formula	space group	system	functional	remark	volume per atom [A^3/atom]	lab value
SnSiGe2	Fmm2	-	PET-OMat-S (machine-learned potential)	-	27.3	-
orthorhombic ordered Cs0.6Li0.4Cl	No. 44	-	DFT-PBEsol	-	28.2	-
tetragonal ordered Ge0.25Si0.75C	No. 115	-1.5% uniaxial deformation along [001]	PET-OMat-S (machine-learned potential)	-	10.8	-
CaMo2O5	P21/m	+3% biaxial strain in the (100) plane	DFT-PBEsol	doubtful: it relaxed to a cell whose proportions differ from the given one's by over 8%	13.1	-
γ-CuTi-type TiAg	-	+0.8% uniaxial deformation along [110]	MACE-MPA-0 (machine-learned potential)	-	17.6	unstrained TiAg (P4/mmm): volume 17.17 Å³/atom (diffraction)
rhombohedral Bi2O3	No. 160	-	DFT (LDA)	-	17.7	Bi2O3 (P-421c): volume 16.88 Å³/atom (diffraction)
PdGeSe4	P2/m	-	HSE06+D3(BJ)	-	21.0	-
hexagonal HfNi6Al	No. 187	-	r2SCAN+rVV10	-	11.7	-
monoclinic Ca4Cu3AuGa2	No. 8	-	DFT-r2SCAN	-	21.1	-
BaCaAuAg	Amm2	-	PET-OMAD-S (machine-learned potential)	-	29.0	-
orthorhombic ordered Nb3Mo0.5W1.5	No. 38	-	PET-MAD-S 1.6 (machine-learned potential)	-	17.3	-
tetragonal ordered Zn0.25Cd0.5Hg0.25S	No. 111	-	WC	-	23.4	-